DFT results

| formula | symmetry | case | method | remark | result | experimental value |
|---|---|---|---|---|---|---|
| orthorhombic Co2Hf2MoTa | Fmm2 | - | r²SCAN+rVV10 | - | electronic density of states near the Fermi level (within about 0.2 eV) 0.843 states/eV per atom | - |
| WVC2 | Pmm2 | - | HSE | - | electronic density of states near the Fermi level (within about 0.2 eV) 0.554 states/eV per atom; ⟨v_F⟩ 3.547 10⁵ m/s; G_Hill 206.6 GPa; VRH-averaged elastic modulus E 520.1 GPa; polycrystalline Poisson's ratio ν (Hill average) 0.259; longitudinal wave velocity of the polycrystalline aggregate 7.559 km s⁻¹ | - |
| hexagonal AuCaSb | P63mc | +2.4% axial strain along [1-100] at fixed cross-section | sX-LDA | - | electronic density of states near the Fermi level (within about 0.2 eV) 0.035 states/eV per atom | - |
| Heusler Co2ScSn | - | external pressure of 15 GPa | GGA-PBEsol | - | electronic density of states near the Fermi level (within about 0.2 eV) 0.389 states/eV per atom; ⟨v_F⟩ 3.884 10⁵ m/s; spin polarisation near the Fermi level 66.42 %; highest spin moment of any atom 0.588 μ_B | Co2ScSn (Fm-3m) at ambient pressure: ordered moment 0.55 μB (for Co, magnetization at 5 K) |
| rhombohedral CGeSi6 | R3m | [1-100] axis strained uniaxially by +0.8% | AM05 | - | electronic density of states near the Fermi level (within about 0.2 eV) 0.048 states/eV per atom | - |
| hexagonal AuC2SiV4 | P-6m2 | - | GGA-PBEsol | doubtful: the average over energy may be far from the value at the Fermi level itself, and can even change the other way | electronic density of states near the Fermi level (within about 0.2 eV) 0.646 states/eV per atom | - |
| cubic AuCa3N | Pm-3m | [001] axis strained uniaxially by +2.4% | optB88-vdW | - | electronic density of states near the Fermi level (within about 0.2 eV) 0.520 states/eV per atom; elastic strain energy 4.030 meV per atom; tension-positive uniaxial stress 2.362 GPa | - |
| orthorhombic Ru2Y2Zn | Immm | [010], [100] shear strain component = +1.2% | r²SCAN | - | electronic density of states near the Fermi level (within about 0.2 eV) 0.811 states/eV per atom; elastic strain energy 0.379 meV per atom; τ 0.518 GPa | - |
| La2InGa | P4/mmm | - | PBEsol+D3(BJ) | - | electronic density of states near the Fermi level (within about 0.2 eV) 0.618 states/eV per atom; ⟨v_F⟩ 3.306 10⁵ m/s | - |
| trigonal Hf3O2S2Sc | P3m1 | using the ScHf3C2S2 cell parameters | r²SCAN+SOC | - | electronic density of states near the Fermi level (within about 0.2 eV) 0.702 states/eV per atom | - |
| rhombohedral C4GeHf2Si3 | R3m | external pressure of 6 GPa | LDA | - | electronic density of states near the Fermi level (within about 0.2 eV) 0.297 states/eV per atom | - |
| trigonal Hf2Se3TaTe3 | P3m1 | ε_biax = -3% in the (0001) plane | TM | - | electronic density of states near the Fermi level (within about 0.2 eV) 0.433 states/eV per atom | - |